{"compound": "Fe2Co2PtNi", "space_group": "P4mm", "system": "+2.4% biaxial strain in the (001) plane", "method": "DFT (PBEsol)", "density of states N(E) averaged over approximately E_F ± 0.2 eV [states/eV per atom]": 0.760, "spin polarization near the Fermi level [%]": -57.30, "largest atomic spin magnetic moment [μB]": 2.789}
{"compound": "Si₃C", "space_group": "P4̄m2", "method": "DFT (r2SCAN)", "atomic volume [Å3/atom]": 14.7}
{"compound": "HfZrSe₂Te₂", "space_group": "Pm", "system": "-2.4% uniaxial strain parallel to [001]", "method": "DFT (LDA)", "atomic volume [Å3/atom]": 25.5}
{"compound": "SrPbZr2O6", "space_group": "Pmm2", "system": "on the lattice of CaPbZr2O6", "method": "PBE0@PBE", "theoretical band gap [eV]": 5.62}
{"compound": "MnFeCoNi₅", "space_group": "Pmm2", "method": "DFT (PBEsol)", "length of lattice vector a [Å]": 3.478, "lattice constant b [Å]": 3.530, "lattice constant c [Å]": 6.970, "crystallographic density D_x [g/cc]": 8.986, "average nearest-neighbor distance [Å]": 2.449}
{"compound": "La₂YAlO₆", "space_group": "R3̄", "method": "DFT (PBE)", "hole conductivity effective mass (directional harmonic mean) [m_e]": 1.443}
{"compound": "In₂GaAlS₆", "space_group": "P6̄m2", "method": "DFT (PBE)", "C33 [GPa]": 136.7, "C44 [GPa]": 37.78, "Poisson's ratio (Voigt–Reuss–Hill average)": 0.327, "speed of sound (longitudinal, polycrystalline) [km s⁻¹]": 5.305, "S-wave velocity of the polycrystalline material [km s⁻¹]": 2.691, "Debye temperature (elastic) [K]": 323.2}
{"compound": "Ni4SiGe3", "space_group": "Pm", "system": "-0.8% biaxial strain in the (100) plane", "method": "DFT (LDA)", "atomic volume [Å3/atom]": 12.5}
{"compound": "NaCl-type VH", "method": "LAK", "theoretical band gap [eV]": 0.00}
{"compound": "3C-SiC", "system": "biaxial ε_∥ = -2%, (111) plane", "experimental value": "unstrained SiC (3C (zinc blende), F-43m): highest zone-centre phonon = 797.5 cm⁻¹ (292 K, FTIR reflectance)", "method": "DFT (PBEsol)", "remark": "without LO-TO splitting", "maximum zone-center phonon frequency (no LO-TO splitting) [cm^-1]": 826}
{"compound": "KLaSn2O6", "space_group": "P4/mmm", "system": "started as P4/mmm", "method": "r2SCAN+rVV10", "remark": "doubtful: it includes the strain energy of another functional's geometry", "formation energy [eV atom⁻¹]": -2.48}
{"compound": "Sc2InGaO6", "space_group": "R3", "system": "+4.5% shear strain between [0001] and [11-20]", "method": "HSEsol", "theoretical minimum direct energy gap [eV]": 5.481}
{"compound": "Al₃B₅As₈", "space_group": "Pm", "system": "at a pressure of 4 GPa", "method": "rev-vdW-DF2", "length of lattice vector a [Å]": 8.376, "lattice constant b [Å]": 3.442, "lattice constant c [Å]": 8.908, "crystallographic density D_x [g/cc]": 4.754, "average nearest-neighbor distance [Å]": 2.060, "minimum first-shell coordination distance d_min of B [Å]": 1.714}
{"compound": "InAl2N3", "space_group": "Immm", "method": "WC", "theoretical minimum direct energy gap [eV]": 2.489}
{"compound": "ordered AlP₀.₅As₀.₅", "space_group": "P4̄m2", "method": "GFN1-xTB (tight binding)", "bulk modulus B_0 [GPa]": 69}
{"compound": "NbMo₃Se₈", "space_group": "Pmm2", "system": "-1.5% uniaxial strain parallel to [001]", "method": "r2SCAN+D3(BJ)", "length of lattice vector a [Å]": 3.358, "lattice constant b [Å]": 12.89, "lattice constant c [Å]": 5.707, "crystallographic density D_x [g/cc]": 6.804, "average nearest-neighbor distance [Å]": 2.528, "minimum first-shell coordination distance d_min of Nb [Å]": 2.562}
{"compound": "Ta2NbCrV2C4", "space_group": "Pm", "method": "revTPSS", "density of states N(E) averaged over approximately E_F ± 0.2 eV [states/eV per atom]": 0.523, "spin polarization near the Fermi level [%]": 20.79, "largest atomic spin magnetic moment [μB]": 1.022}
{"compound": "ScNbC₂", "space_group": "R3̄m", "system": "(112̄0) biaxial strain, ε_∥ = -3%, ε_⊥ = 0", "method": "PET-OMat-S (machine-learned potential)", "E(ε) − E(0) [meV/atom]": 38.41, "avg. in-plane stress (+ = tension) [GPa]": -18.38}
{"compound": "ordered In₀.₅Ga₀.₅As", "space_group": "R3m", "system": "biaxial ε_∥ = -3%, (0001) plane", "method": "DFT (PBE)", "length of lattice vector a [Å]": 4.098, "lattice constant c [Å]": 42.13, "crystallographic density D_x [g/cc]": 5.438, "average nearest-neighbor distance [Å]": 2.528, "minimum first-shell coordination distance d_min of Ga [Å]": 2.479, "longest Ga–X distance (X = first-shell neighbor) [Å]": 2.504}
{"compound": "rock-salt TiN", "space_group": "Fm-3m", "method": "DFT (LDA)", "density of states N(E) averaged over approximately E_F ± 0.2 eV [states/eV per atom]": 0.397, "mean magnitude of the group velocity on the Fermi surface [10⁵ m/s]": 7.369}
{"compound": "Ti₅Nb₂NiSi₈", "space_group": "Pm", "method": "DFT (r2SCAN)", "atomic volume [Å3/atom]": 14.8}
{"compound": "BaSn2P2", "space_group": "I4/mmm", "method": "DFT (PBEsol)", "theoretical band gap [eV]": 0.00}
{"compound": "LaInO3", "space_group": "P3m1", "method": "rSCAN", "theoretical band gap [eV]": 2.00}
{"compound": "ordered Sc₀.₅Al₀.₅N", "space_group": "P4/mmm", "system": "-2% uniaxial strain parallel to [100]", "method": "RPBE", "E(ε) − E(0) [meV/atom]": 5.568, "uniaxial tensile stress (negative in compression) [GPa]": -8.478}